At the rVV10 level, O8SiSn6 [F-43m, #216] shows an atomic volume of 19.1 Å3/atom. In the lab, O8SiSn6 (P63mc) shows a volume of 18.77 Å³/atom (diffraction).
At the PET-OMAD-S (machine-learned potential) level, AlBa3O [Pm-3m, #221] shows an atomic volume of 31.6 Å3/atom.
According to GGA-PBEsol, Mg3O4Sr [Pm-3m, #221] has an atomic volume of 11.9 Å3/atom.
According to GGA-PBEsol, GaY2ScN4 [Cm] has an atomic volume of 12.6 Å3/atom.